Q: What does PBEsol give for PbSi5N8 (space group R-3m, rhombohedral)?
A: The calculated E_gap is 0.96 eV.

Q: What does r²SCAN give for VHfO4 (space group Pc, monoclinic) (under biaxial strain of -1% in the (001) plane)?
A: The calculated E_gap is 0.40 eV.

Measurements on RbI (Fm-3m) find a band gap of 6.2 eV (at an uncertain temperature).
Q: What does PBEsol+SOC give for rock-salt RbI (space group Fm-3m)?
A: The calculated E_gap is 3.40 eV.

Task: estimate the PBE+D3(BJ) result for Ga3InS4 (space group P3m1, trigonal) (keeping the InGa3Se4 lattice).
Answer: calculated E_gap 0.67 eV

Q: What does AM05 give for Hf2SrBaO6 (space group P4/mmm, tetragonal)?
A: The calculated E_gap is 3.55 eV.

Q: What does PBE0 give for Sc2BAl3N6 (space group Cm, monoclinic)?
A: The calculated E_gap is 3.77 eV.

Q: What does HSE06 give for PbSiAs2 (space group P3m1)?
A: The calculated E_gap is 0.00 eV.

Q: What does GW (G₀W₀@LDA) give for Zn3SSe2 (space group P3m1, trigonal)?
A: The calculated E_gap is 1.81 eV.

Q: What does LDA give for SnInTa2S4 (space group P-6m2, hexagonal)?
A: The calculated E_gap is 0.00 eV.

As measured, NiSi (Pnma) at ambient pressure has a band gap of 0 eV (metallic, no gap).
Q: What does PBE give for nickel monosilicide (space group Pmmn, orthorhombic) (under 4 GPa)?
A: The calculated E_gap is 0.00 eV.

Q: What does r²SCAN give for Si5C3Ge2 (space group Imm2, orthorhombic) (+3% [001] uniaxial strain)?
A: The calculated E_gap is 0.00 eV.

Task: estimate the GW (G₀W₀@PBE) result for zinc metasilicate (space group Cm, monoclinic).
Answer: calculated E_gap 3.08 eV

When TiAg2Cs2S4 (P42/mcm) is measured, the band gap is 2.44 eV (optical absorption).
Q: What does LDA give for TiAg2Cs2S4 (space group P4_2/mcm, tetragonal)?
A: The calculated E_gap is 1.42 eV.

In the lab, LiCl (Fm-3m) shows a band gap of 9.3 eV (NaCl structure).
Task: estimate the rSCAN result for rock-salt lithium chloride (space group Fm-3m, cubic).
Answer: calculated E_gap 7.32 eV

Q: What does LDA give for W4S4Se3Te (space group Pm, monoclinic)?
A: The calculated E_gap is 0.86 eV.

Task: estimate the WC result for Ge5SiN8 (space group R-3m, rhombohedral) (under biaxial strain of +2% in the (10-10) plane).
Answer: calculated E_gap 1.76 eV

Task: estimate the TASK result for Ag2LiScCl6 (space group Fm-3m) (at 1.5 GPa).
Answer: calculated E_gap 3.72 eV

Measurements on unstrained BN (phase not stated) find a band gap of 6.4 eV (300 K, indirect).
Q: What does GW (G₀W₀@LDA) give for w-BN (space group P63mc) (+2% uniaxial strain along [0001])?
A: The calculated E_gap is 7.00 eV.

Q: What does PBE give for Li2ScAlO4 (space group P-3m1)?
A: The calculated E_gap is 3.50 eV.

Measurements on KTaO3 (Pm-3m) find a band gap of 3.4 eV.
Q: What does HSE06@PBE give for perovskite potassium tantalate?
A: The calculated E_gap is 3.89 eV.

Task: estimate the HSE06 result for SnHfSr2O6 (space group I4/m, tetragonal) (under biaxial strain of -3% in the (001) plane).
Answer: calculated E_gap 6.40 eV

Task: estimate the HSE06@PBE result for PbSn2SeTe2 (space group P3m1, trigonal) (remark: doubtful: the step to a band edge, which was taken from another method's bands, may not hold here).
Answer: calculated E_gap 0.18 eV

Q: What does r²SCAN give for ZrMoS4 (space group Cmmm, orthorhombic) (under 1 GPa)?
A: The calculated E_gap is 0.00 eV.

Q: What does HSEsol give for ZrPbN2 (space group P3m1, trigonal) (under 3 GPa)?
A: The calculated E_gap is 1.22 eV.

When unstrained ZnIn2Se4 (defect chalcopyrite, I-4) is measured, the band gap is 1.82 eV (298 K).
Task: estimate the LDA result for defect chalcopyrite zinc indium selenide (under biaxial strain of +0.75% in the (001) plane).
Answer: calculated E_gap 0.87 eV

When unstrained ZrS2 (P-3m1) is measured, the band gap is 1.82 eV.
Q: What does GW (G₀W₀@PBE) give for zirconium disulfide (space group P-3m1, trigonal) (under biaxial strain of -0.75% in the (0001) plane) (remark: doubtful: the step to a band edge, which was taken from another method's bands, may not hold here)?
A: The calculated E_gap is 1.47 eV.

Task: estimate the PBE0 result for Pb3HfZrTiO9 (space group P3m1) (+2% biaxial strain in the (0001) plane).
Answer: calculated E_gap 4.71 eV

Task: estimate the revPBE result for AlCo2Nb (space group P4/mmm, tetragonal).
Answer: calculated E_gap 0.00 eV

Task: estimate the r²SCAN result for tungsten trisulfide (space group P6/mmm, hexagonal).
Answer: calculated E_gap 0.00 eV

Q: What does PBE give for ZrNbN2 (space group P3m1)?
A: The calculated E_gap is 0.00 eV.

Q: What does GW (G₀W₀@PBEsol) give for Al3GaP4 (space group P-43m) (+1.6% biaxial strain in the (111) plane)?
A: The calculated E_gap is 2.10 eV.

In the lab, YTaO4 (phase not stated) shows an optical gap of 5.0 eV (luminescence excitation spectrum).
Task: estimate the r²SCAN result for yttrium tantalate (space group P-4m2, tetragonal).
Answer: calculated E_gap 2.82 eV